First-principles data

Cd2Mg2SeTe3 in P3m1
functional: r2SCAN
lowest optical phonon frequency at Γ (imaginary shown as negative): 25.04 cm-1
mean electronic dielectric constant ε_∞: 5.861
long-wavelength refractive index n_∞ averaged over polarisation directions: 2.421

V4InGeN2 in P-6m2
functional: PBEsol+DMFT
highest long-lived on-site d-electron moment in the paramagnetic (PM) phase: 0.314 μB
largest instantaneous d-electron local moment: 1.873 μB
quasiparticle mass enhancement factor m*/m_b: 1.340

CsRbH2Se2 in P1
functional: MACE-MPA-0 (machine-learned potential)
remark: doubtful: it relaxed to a cell whose proportions differ from the given one's by over 8%
formation energy referenced to the P-1 phases of CsHSe and RbHSe: 4.733 meV atom⁻¹

Hg2ZnSTe2 in Cm
functional: r2SCAN
lowest optical phonon frequency at Γ (imaginary shown as negative): 21.35 cm-1

CsCl-type iron monoaluminide
functional: HSE06
E_f: 0.28 eV/atom
experimental value: formation enthalpy = -50 kJ/mol (thermochemical measurement)

PtPd3 in P-6m2
functional: r2SCAN
room-temperature resistivity: 20.2 μΩ cm

SrGaB2S2O4 in P-1
functional: SevenNet-0 (machine-learned potential)
remark: doubtful: it relaxed to a cell whose proportions differ from the given one's by over 8%
modulus of rigidity (Hill average): 30.29 GPa
Hill-averaged Young's modulus: 78.90 GPa
highest Gamma-point phonon wavenumber of the calculated cell: 1326 cm-1
formation energy referenced to the R-3 phases of SrGaB2O6 and SrGaB2S6: -34.18 meV atom⁻¹
VRH Poisson's ratio: 0.302
aggregate compressional wave velocity V_P: 5.516 km/s

Nb2Ru2CN in Pm
functional: r2SCAN
ρ: 9.107 g/cm^3
mean nearest-neighbor separation: 2.043 angstrom
cell parameter a: 4.900 angstrom
cell length b: 3.090 angstrom
c: 5.386 angstrom
β (conventional cell): 112.2 °

ScNbAl4 in F-43m
functional: HSE06
cell volume per atom: 16.7 Å³/atom

Rb2KAu3As2 in R-3m, under an applied pressure of 2 GPa
functional: HSE06
cell parameter a: 6.204 angstrom
c: 20.38 angstrom
ρ: 6.972 g/cm^3
mean nearest-neighbor separation: 2.862 angstrom
average nearest-neighbor distance at the 3-coordinate As site: 2.496 angstrom

MgScCu2 in Fm-3m
functional: PBEsol
c44: 56.63 GPa
direction-averaged Drude plasma frequency: 5.593 eV
product of resistivity and electron mean free path, averaged over directions: 9.110 10⁻¹⁶ Ω m²
VRH Poisson's ratio: 0.300
aggregate compressional wave velocity V_P: 5.256 km/s
transverse sound velocity v_t of the polycrystalline aggregate: 2.809 km/s

rock salt cadmium oxide
functional: rVV10
cell volume per atom: 13.7 Å³/atom
experimental value: volume = 12.95 Å³/atom (diffraction)

K2ThCu2S4 in C2/m, under an applied pressure of 3 GPa
functional: HISS
calculated smallest direct gap: 2.243 eV
experimental value: K2ThCu2S4 (C2/m) at ambient pressure: band gap = 2.17 eV (optical measurement)

Co2SbAsS2 in P2_1, +2% [001] uniaxial strain
functional: MS1
cell volume per atom: 15.7 Å³/atom

Zn2HgAsI3 in Pm
functional: PET-OMAD-S (machine-learned potential)
bulk modulus B: 18 GPa

MgAu2SnTe4 in I-4
functional: SevenNet-l3i5 (machine-learned potential)
remark: without LO-TO splitting
highest optical phonon frequency at Γ: 232 cm-1